Simulation summary

Q: What does MACE-MPA-0+D3(BJ) (machine-learned potential) give for Ge2S3Se (P3m1, trigonal) (remark: without LO-TO splitting)?
A: The highest-frequency Γ mode without LO–TO splitting is 336 1/cm.

Q: What does MACE-MPA-0 (machine-learned potential) give for Zn3N2O8 (P2_1/c, monoclinic)?
A: The ΔEf is -0.68 eV/atom.

Q: What does PET-MAD-S 1.6+D3(BJ) (machine-learned potential) give for calcium dihydride (P4/nmm, tetragonal) (under 16 GPa)?
A: The enthalpy relative to the P42/mnm phase is -357.3 meV atom⁻¹.

Q: What does HSE06@PBE give for PbSi5N8 (Pm, monoclinic)?
A: The computed band gap Eg is 2.91 eV.

Task: estimate the DFT-PBE result for RbNaHI (P4mm, tetragonal) (-1% [001] uniaxial strain).
Answer: ΔE vs. the undeformed cell 0.291 meV atom⁻¹ and uniaxial tensile stress (negative in compression) -0.244 GPa

Task: estimate the GFN1-xTB (tight binding) result for Mo2CoS4 (C2/m, monoclinic) (biaxial ε∥ = +2%, (010) plane).
Answer: volume 16.4 Å³ per atom
In experiments on unstrained Mo2CoS4 (C2/m), the volume is 15.82 Å³/atom (diffraction).

Task: estimate the DFT-PBE result for ScTi3N4 (Pm-3m, cubic) (biaxial ε∥ = +1%, (001) plane).
Answer: volume 10.1 Å³ per atom

Task: estimate the DFT-PBEsol result for FeCoPdNi (Pmmm, orthorhombic) (biaxial ε∥ = +1.5%, (100) plane).
Answer: density of states N(E) averaged over approximately EF ± 0.2 eV 0.731 states/eV per atom, spin polarization around the Fermi energy -56.37 %, highest spin magnetic moment among all atomic sites 2.856 μ_B, ΔE vs. the undeformed cell 3.685 meV atom⁻¹ and mean in-plane normal stress in the tension-positive convention 3.354 GPa